DFT results

| Crystal | Symmetry | System | Theory | Remark | Result | experiment |
|---|---|---|---|---|---|---|
| Bi₃Sr₄Rb₃KAs | I4mm | - | HSE | - | density ρ 4.072 g/cm3; ⟨d_NN⟩ 3.363 Å; unit-cell parameter a 8.008 Å; c-axis length 17.14 Å; average distance between Bi and its 5 nearest neighbours 3.426 Å; average distance between As and its 5 nearest neighbours 3.243 Å | - |
| ZnO | F-43m | +1.2% uniaxial strain along [001] | GGA-PBEsol | without LO-TO splitting | highest Γ-point phonon frequency 389 cm^-1 | unstrained ZnO (P63mc): highest zone-centre phonon 551.7 cm⁻¹ (single crystal, 10 K, inelastic neutron scattering) |
| Ag₄Rh | I4/m | - | HSE | - | V/N 16.7 Å^3/atom | - |
| ordered ScZr₀.₅Ti₀.₅Au₄ | I4/mmm | - | HSEsol | - | total magnetic moment per atom 0.09 μB per atom | - |
| CoO | P4₂/mmc | in the CrO lattice | r²SCAN | doubtful: the cells may be in different spin or electronic states, so their differences needn't come from the stated change; without LO-TO splitting | highest Γ-point phonon frequency 574 cm^-1 | unstrained CoO (distorted rocksalt, antiferromagnetic, Fm-3m): highest zone-centre phonon 363.1 cm⁻¹ (single crystal, 8 K, infrared reflectivity) |
| ordered NbAs₀.₂₅P₀.₇₅ | Cm | - | GGA-PBEsol | - | Debye temperature from elastic wave velocities 523.6 K | - |
| ZrSc₂Ba₃SO₈ | C2/m | - | MACE-MPA-0 (machine-learned potential) | - | Debye temperature from elastic wave velocities 418.7 K | - |
| Ca₃SbBr₃ | Pm3̄m | - | GGA-PBEsol | - | static k value 12.1 | - |
| Al₂Ga₅PAs₆ | R3m | - | r²SCAN | without LO-TO splitting | highest Γ-point phonon frequency 388 cm^-1 | - |
| W₂TaS₄ | C2/m | - | HSE | - | average DOS within approximately ±0.2 eV of the Fermi level 0.194 states/eV per atom; G_H 94.49 GPa; isotropic Young's modulus in the Voigt–Reuss–Hill (VRH) scheme 235.0 GPa; Poisson's ratio (Hill) 0.244; longitudinal wave velocity of the polycrystalline aggregate 5.318 km s⁻¹; polycrystalline transverse sound velocity 3.096 km s⁻¹ | - |
| ordered ZnGe₀.₅Si₀.₅Sb₂ | I4̄2m | - | GGA-PBEsol | without LO-TO splitting | highest Γ-point phonon frequency 335 cm^-1 | - |
| ordered Al₁.₅Ga₂.₅CO₄ | P1 | - | r²SCAN+D4 | doubtful: it includes the strain energy of another functional's geometry | E_mix (ref. Al₄CO₄ and Ga₄CO₄, both Cmc21) -2.952 meV per atom | - |
| HfSnPtSe6 | R3 | at 4.5 GPa | HSE06+D3(BJ) | - | V/N 21.3 Å^3/atom | - |
| Cu₂PdPt | Fm3̄m | - | GGA-PBEsol | - | density ρ 13.59 g/cm3; ⟨d_NN⟩ 2.571 Å; unit-cell parameter a 5.939 Å; average distance from the Pd site to its 8 nearest neighbors 2.571 Å | - |
| NbSnS2Se2 | P-6m2 | at 0.5 GPa | TPSS | - | calculated bandgap 0.00 eV | - |
| Pd3Cu | Pm-3m | - | vdW-DF2 | - | V/N 16.1 Å^3/atom | - |